First-principles data

| crystal | symmetry | system | theory | remark | result | experiment |
|---|---|---|---|---|---|---|
| Cs2RbTlCl4 | I4/mmm | +1% uniaxial strain along [001] | DFT (r2SCAN) | - | volume 39 Å³ per atom | - |
| Mg2CoAl3 | P63/mmc | - | EAM (force field) | - | bulk modulus 87 GPa | - |
| hexagonal Sc2AlN | P6_3/mmc | - | HSE12s | - | density of states within about 0.2 eV of the Fermi level 0.441 states/eV per atom; shear modulus (Hill average) 90.72 GPa; Young's modulus (Hill average) 217.0 GPa; elastic constant C11 241.4 GPa; elastic constant C12 61.10 GPa; elastic constant C13 53.04 GPa | - |
| orthorhombic RbNaH2I4 | I222 | - | hybrid DFT (HSE06) | - | calculated band gap 4.6 eV | - |
| monoclinic GaAlB2N4 | Pm | - | DFT-PBEsol | - | formation energy -1.0 eV per atom | - |
| monoclinic Zr5TaAl3C3 | Cm | - | DFT-PBEsol | - | calculated band gap 0.0 eV | - |
| body-centered tetragonal In | - | - | DFT (r2SCAN) | doubtful: the k-mesh, or the interpolation on it, may be too coarse | lattice constant a 3.209 Å; lattice constant c 5.102 Å; mean distance to the nearest neighbour 3.209 Å | a = 4.594 Å (A6, 293 K) |
| tetragonal PbCdSe2 | P-4m2 | - | CAM-B3LYP | - | calculated smallest direct gap 3.947 eV | - |
| trigonal HgZn3Te4 | P3m1 | - | PBEsol+U | - | calculated band gap 0.6 eV | - |
| cubic AlAu3 | Pm-3m | - | hybrid DFT (HSE06) | without LO-TO splitting | highest zone-center phonon frequency 163 cm⁻¹ | - |
| Cu2HgGeSe2Te2 | Fmm2 | -1.6% biaxial strain in the (010) plane | DFT-PBEsol | - | lowest optical phonon at the zone centre (negative if imaginary) 29.93 cm⁻¹ | - |
| cubic MgPt6Pd | Fm-3m | - | hybrid DFT (HSE06) | doubtful | density of states within about 0.2 eV of the Fermi level 0.668 states/eV per atom | - |
| tetragonal GeS2 | I-42d | +1.5% biaxial strain in the (001) plane | HISS | - | volume 24 Å³ per atom | unstrained GeS2 (I-42d): volume = 22.88 Å³/atom (diffraction) |
| tetragonal VNbCN | I4_1md | - | optB88-vdW | - | density of states within about 0.2 eV of the Fermi level 0.674 states/eV per atom | - |
| rhombohedral VRuCoSi3 | R3m | at 6 GPa | DFT-PBEsol | - | density of states within about 0.2 eV of the Fermi level 0.703 states/eV per atom | - |
| VWCo2Sb2 | P-4m2 | - | optB86b-vdW | - | density of states within about 0.2 eV of the Fermi level 1.040 states/eV per atom; spin polarisation near the Fermi level 82.38 %; largest spin moment on one atom 1.992 μB | - |
| tetragonal Ti4V4C3N | I4mm | - | DFT-PBEsol | - | bulk modulus 226 GPa | - |
| cubic MgYScAl | F-43m | - | hybrid DFT (HSE06) | - | formation energy -0.3 eV per atom | - |
| orthorhombic Ge2N2O | Cmc2_1 | +1% uniaxial strain along [010] | DFT (r2SCAN) | - | lattice constant a 9.308 Å; lattice constant b 5.832 Å; lattice constant c 5.121 Å; density 4.522 g/cm³; mean distance to the nearest neighbour 1.784 Å; shortest distance from N to its first shell of neighbours 1.822 Å | Ge2N2O (Cmc21): a = 9.312, b = 5.755, c = 5.105 Å (diffraction, on the paper's own axes) |
| RbTaO3 | R-3 | on the lattice of KTaO3 | hybrid DFT (HSE06) | - | mean distance to the nearest neighbour 2.084 Å; mean distance from the Rb site to its 6 nearest neighbours 2.785 Å | - |
| cubic Sn3InO | Pm-3m | - | DFT (r2SCAN) | - | formation energy -0.2 eV per atom | - |
| tetragonal SrLu2S2H4 | I4/mmm | -0.5% uniaxial strain along [100] | r2SCAN0 | - | calculated band gap 2.1 eV | - |
| trigonal Hg5S4Te | P3m1 | - | MACE-MPA-0 (machine-learned potential) | - | shear modulus (Hill average) 13.18 GPa; Young's modulus (Hill average) 35.85 GPa; elastic constant C11 60.08 GPa; elastic constant C12 34.78 GPa; elastic constant C13 30.84 GPa; elastic constant C33 71.09 GPa | - |
| trigonal Cd5HgSe4Te2 | P3m1 | +3% uniaxial strain along [11-20] | DFT (r2SCAN) | - | lattice constant a 4.428 Å; lattice constant c 21.62 Å; density 5.904 g/cm³; mean distance to the nearest neighbour 2.687 Å; shortest distance from Cd to its first shell of neighbours 2.658 Å; longest distance from Cd to its first shell of neighbours 2.842 Å | - |
| orthorhombic Ti3CoIr2Al6 | Cmmm | - | DFT (r2SCAN) | - | formation energy -0.6 eV per atom | - |
| tetragonal BaCaSbF | P4/nmm | on the lattice of BaCaAsF | SevenNet-l3i5+D3(BJ) (machine-learned potential) | without LO-TO splitting | highest zone-center phonon frequency 259 cm⁻¹ | - |
| orthorhombic Ti2AgAl3 | Cmmm | -1.5% biaxial strain in the (010) plane | EAM (force field) | doubtful: it relaxed to a cell whose proportions differ from the given one's by over 8% | lowest optical phonon at the zone centre (negative if imaginary) 96.50 cm⁻¹ | - |
| HfPtNi2 | P4/mmm | on the lattice of HfPtPd2 | DFT (LDA) | - | density of states within about 0.2 eV of the Fermi level 0.428 states/eV per atom; mean Fermi velocity 2.083 10⁵ m/s; largest spin moment on one atom 0.000 μB | - |
| hexagonal CuAlS2 | P6_3/mmc | +2.4% uniaxial strain along [11-20] | MACE-MPA-0+D3(BJ) (machine-learned potential) | - | volume 18 Å³ per atom | unstrained CuAlS2 (I-42d): volume = 18.57 Å³/atom (diffraction) |
| trigonal As2O3 | P31c | - | DFT (r2SCAN) | - | volume 15 Å³ per atom | As2O3 (P21/c): volume = 15.74 Å³/atom (diffraction) |
| orthorhombic PbSi3CGe3 | Amm2 | +0.75% biaxial strain in the (010) plane | hybrid DFT (HSE06) | - | density of states within about 0.2 eV of the Fermi level 0.207 states/eV per atom; energy relative to the unstrained cell 0.760 meV/atom; mean in-plane stress, positive in tension 0.823 GPa | - |
| orthorhombic BaAgSO | Pmmm | - | r2SCAN-L | - | volume 22 Å³ per atom | - |